{"formula": "Ba2Bi2O5", "sg": "P4/mmm, #123", "xc": "DFT (r2SCAN)", "volume [Å³/atom]": 18.1}
{"formula": "BeH2", "sg": "I-42d, #122", "xc": "SevenNet-l3i5 (machine-learned potential)", "volume [Å³/atom]": 8.5, "experiment": "BeH2 (Ibam): volume = 8.09 Å³/atom (diffraction)"}
{"formula": "Zr2InC MAX phase", "sg": "P63/mmc", "xc": "DFT (PBEsol)", "volume [Å³/atom]": 17.9}
{"formula": "ordered Zn0.5Cd0.5N6", "sg": "P1, #1", "xc": "PET-MAD-S 1.6 (machine-learned potential)", "volume [Å³/atom]": 15.2}